First-principles data

## Ga1 Ti2 [P6_3/mmc], +2% strain applied along the [11-20] axis
GGA-PBE results
cell length a: 4.524 Å
c-axis length: 5.453 Å
ρ: 5.608 g/cc
mean nearest-neighbour distance: 2.653 Å
shortest bond length from Ti to its first coordination sphere: 2.616 Å
distance from titanium to the furthest atom in its first coordination sphere: 2.985 Å
observed: unstrained Ga1 Ti2 (Ni2In type, P63/mmc): a = 4.51, c = 5.5 Å (approximate composition, X-ray diffraction)

## ordered Si0.5Ge0.5 [Ama2], +4.5% shear deformation between [001] and [010]
PBE0 results
theoretical energy gap: 1.42 eV
observed: Si0.5Ge0.5 (alloy, amorphous): optical gap 1.45 eV (film, hydrogenated a-Si,Ge:H, about 50 at.% Ge, glow discharge, Tauc plot)

## Ge3Si3N8 [Pm], -1% uniaxial strain along [001]
r2SCAN meta-GGA results
theoretical direct band gap: 3.829 eV

## Hf2 N7 Zr5 [R-3m]
SevenNet-0 (machine-learned potential) results
E_f: -1.73 eV atom⁻¹

## cubic double perovskite CoPb2TeO6
revTPSS results
remark: not the ground state; doubtful: it includes the strain energy of another functional's geometry
E_f: -1.00 eV atom⁻¹

## Ag1 Au1 S1 [Fddd], (001)-plane biaxial strain: -1.2%
GGA-PBEsol results
V/N: 20.1 Å3/atom

## SrCaHfTiO6 [F-43m]
r2SCAN meta-GGA results
E_f: -3.55 eV atom⁻¹

## ZrTaCoSi2 [I-4m2]
PET-OMat-S (machine-learned potential) results
Voigt–Reuss–Hill shear modulus: 54.31 GPa
VRH Young's modulus: 146.8 GPa
C11: 221.3 GPa
C12: 144.6 GPa
C13: 112.4 GPa
C33: 300.8 GPa

## MgGeN2 [P3m1], at 6 GPa
PET-OMat-S (machine-learned potential) results
V/N: 11.8 Å3/atom

## O5 Pb3 Zr1 [I4/mcm], at 3 GPa
GGA-PBEsol results
V/N: 15.4 Å3/atom

## purple plague (AuAl2) [Fm-3m]
r2SCAN meta-GGA results
V/N: 18.0 Å3/atom
observed: volume 18.00 Å³/atom (diffraction)

## 4H-ZnS, initial structure: P63mc, variant 2
GGA-PBE results
theoretical direct band gap: 2.052 eV
observed: band gap 3.85 eV (4H)

## CdBi2S4, sheet
GGA-PBEsol results
theoretical direct band gap: 1.532 eV

## Ni2 Rh1 [P-3m1]
PET-OMat-S (machine-learned potential) results
V/N: 12.1 Å3/atom

## Sr4SSe3 [R-3m], -0.5% uniaxial strain along [11-20]
GGA-PBE results
theoretical energy gap: 2.22 eV

## ordered AlP0.25As0.75 [R3m]
DFT-LDA results
hole conductivity effective mass (directional harmonic mean): 0.279 m0
Voigt–Reuss–Hill shear modulus: 44.37 GPa
VRH Young's modulus: 111.8 GPa
C11: 145.4 GPa
C12: 48.42 GPa